HSE06 gives V(Cd)^{×} (site 4 of 6) in Cd6MgSeTe6 (R3m) (simulation box of 42 atoms) a calculated widest gap near the Fermi level of 1.179 eV and a calculated gap between filled and empty levels of 0.000 eV. HSE06 gives I(Te) in Pb3S2Te (P-1) (1 out of 4) a calculated widest gap near the Fermi level of 0.935 eV and a calculated gap between filled and empty levels of 0.000 eV. GFN1-xTB (tight binding) predicts that O8SiTi3 (P2/m) has a calculated widest gap near the Fermi level of 1.431 eV and a calculated gap between filled and empty levels of 1.431 eV. DD-RSH-CAM predicts that V(O)^{×} (3-fold site) in Cs4O5Sb2 (Cm) (simulation box of 44 atoms) has a calculated widest gap near the Fermi level of 3.647 eV and a calculated gap between filled and empty levels of 3.647 eV. vdW-DF3-opt1 gives Bi2Ge3O9 (P63/m) a calculated widest gap near the Fermi level of 2.862 eV and a calculated gap between filled and empty levels of 2.862 eV. DD-PBE0 gives Ca2Al2O5 (Ima2) a calculated widest gap near the Fermi level of 6.658 eV and a calculated gap between filled and empty levels of 6.658 eV. HSE06 predicts that As(P)^{×} in ordered GaP0.5As0.25Sb0.25 (P-4m2) (simulation box of 32 atoms) has a calculated widest gap near the Fermi level of 1.249 eV and a calculated gap between filled and empty levels of 1.249 eV. r2SCAN predicts that V(Ga)^{×} (site 4 of 4) in As6Ga7Sb (I-4m2) (simulation box of 28 atoms) has a calculated widest gap near the Fermi level of 0.635 eV and a calculated gap between filled and empty levels of 0.000 eV. revPBE0 predicts that S substituting for Te in Cu2CdSnTe4 (I-42m) (12.5% S) (remark: doubtful) has a calculated widest gap near the Fermi level of 1.138 eV. HSE06 gives In(Sn) in ordered Sn0.125Ge0.625Si0.25 (Pmm2) (1 out of 4) a calculated widest gap near the Fermi level of 0.263 eV and a calculated gap between filled and empty levels of 0.000 eV. HSE06 gives Y substituting for Sc (site 1 of 2) in Sc2S3 (Fddd) (1 in 16) a calculated widest gap near the Fermi level of 2.008 eV and a calculated gap between filled and empty levels of 2.008 eV. As measured, undoped Sc2S3 (Fddd) has a band gap of 2.53 eV (powder, diffuse reflection spectroscopy). DSH gives Ge(N) in C2N4Si (Pn-3m) (1 out of 16) (remark: doubtful: the run may have ended in a false, metastable or unconverged electronic or spin state) a calculated widest gap near the Fermi level of 2.068 eV and a calculated gap between filled and empty levels of 0.000 eV. RS-DDH predicts that Sn(Ge) in GeSi11 (R3) (1 out of 4) has a calculated widest gap near the Fermi level of 0.830 eV and a calculated gap between filled and empty levels of 0.830 eV. TPSS gives V(P)^{×} (site 2 of 2) in ordered K0.5Na0.5MgP (P4mm) (simulation box of 24 atoms) (remark: doubtful: the moment doesn't fit the electron count, so bands are partly filled on this k-mesh) a calculated widest gap near the Fermi level of 0.642 eV and a calculated gap between filled and empty levels of 0.000 eV. HISS+SOC predicts that an ultrathin sheet of SSb2Te2 has a calculated widest gap near the Fermi level of 1.431 eV and a calculated gap between filled and empty levels of 1.431 eV. HSE06 predicts that In6GaP3As4 (R3m) has a calculated widest gap near the Fermi level of 0.672 eV and a calculated gap between filled and empty levels of 0.672 eV. HSE06 gives BiMg2O6V (Cmcm) a calculated widest gap near the Fermi level of 4.744 eV and a calculated gap between filled and empty levels of 4.744 eV. LDA predicts that V(Al)^{×} (next to 1 Br) in ordered AlTeCl0.5Br0.5 (Cm) (simulation box of 36 atoms) has a calculated widest gap near the Fermi level of 1.250 eV and a calculated gap between filled and empty levels of 0.000 eV. r2SCAN+D3(BJ)-ATM gives an ultrathin sheet of Mo3S10Ta2 a calculated widest gap near the Fermi level of 1.200 eV and a calculated gap between filled and empty levels of 0.000 eV. HSE06 predicts that S(Sb) (site 7 of 7) in Al3In4Sb7 (Cm) (1 out of 21) (remark: doubtful: the cell, or its vacuum, may be too small for this result) has a calculated widest gap near the Fermi level of 0.316 eV. AM05+U predicts that Ni(Zn) in OZn (I4cm) (1 out of 16) has a calculated widest gap near the Fermi level of 1.746 eV and a calculated gap between filled and empty levels of 1.746 eV. Measurements on undoped OZn (P63mc) find a band gap of 3.37 eV (powder, 10 K, photoluminescence). HSE06 predicts that Se(i)^{×} in Cr3GaSe8Ti (R3m) (simulation box of 26 atoms) has a calculated widest gap near the Fermi level of 0.536 eV, a calculated gap between filled and empty levels of 0.536 eV, a net spin moment of the cell of 18 μB and a largest spin moment on one atom of 3.175 μB. HSE06 gives Bi(Se) in Ga2Se4Zn (P-42m) (1 out of 16) a calculated widest gap near the Fermi level of 0.808 eV, a calculated gap between filled and empty levels of 0.808 eV, a net spin moment of the cell of 1 μB and a largest spin moment on one atom of 0.291 μB. Experimentally, undoped Ga2Se4Zn (phase not stated) has a band gap of 2.2 eV (298 K, approximate; structure uncertain). HSE06 gives Sn(Si) in OSiSr3 (Imma) (1 out of 8) a calculated widest gap near the Fermi level of 0.545 eV and a calculated gap between filled and empty levels of 0.545 eV. In the lab, OSiSr3 (Pnma) shows an optical gap of 0.84 eV (from a Tauc plot for a direct gap, at room temperature, by diffuse reflectance, on a pressed powder). HSE06 gives Ca(Cr)^{×} in CaCrO7P2 (P-1) (simulation box of 44 atoms) (remark: not the ground state) a calculated widest gap near the Fermi level of 4.241 eV, a calculated gap between filled and empty levels of 4.241 eV, a net spin moment of the cell of 12 μB and a largest spin moment on one atom of 3.334 μB. r2SCAN+rVV10 predicts that V(Se)^{×} in ordered Cd0.5Zn0.5S0.75Se0.25 (Amm2) (simulation box of 32 atoms) has a calculated widest gap near the Fermi level of 1.766 eV and a calculated gap between filled and empty levels of 1.766 eV. PBEsol predicts that V(Se)^{×} (site 1 of 3) in a sheet of ordered Hf0.5Zr0.5S0.5Se1.5 (simulation box of 48 atoms) (remark: doubtful: the moment doesn't fit the electron count, so bands are partly filled on this k-mesh) has a calculated widest gap near the Fermi level of 0.710 eV and a calculated gap between filled and empty levels of 0.000 eV. HSE06 gives Pb(Cu) (site 2 of 2) in monoclinic Cu2S3Sn (1 out of 12) a calculated widest gap near the Fermi level of 0.561 eV and a calculated gap between filled and empty levels of 0.000 eV. HSE06 gives Li(B) in chalcopyrite BCuS2 (1 out of 10) a calculated widest gap near the Fermi level of 2.817 eV and a calculated gap between filled and empty levels of 0.000 eV. Experimentally, undoped BCuS2 (I-42d) has a band gap of 3.61 eV (powder, UV-Vis diffuse reflectance). HSE06 gives V(O)^{×} (site 1 of 4) in Ge2O7SnZn (C2) (simulation box of 33 atoms) a calculated widest gap near the Fermi level of 3.382 eV and a calculated gap between filled and empty levels of 3.382 eV. r2SCAN+rVV10 predicts that Bi(P) in Ag3PS4 (Pmn21) (1 out of 4) has a calculated widest gap near the Fermi level of 1.177 eV and a calculated gap between filled and empty levels of 0.468 eV. In experiments on undoped Ag3PS4 (Pmn21), the optical gap is 2.43 eV (at room temperature, by diffuse reflectance). r2SCAN0 gives As(N) in Be2CaN2 (I4/mcm) (1 out of 16) a calculated widest gap near the Fermi level of 3.987 eV and a calculated gap between filled and empty levels of 3.987 eV.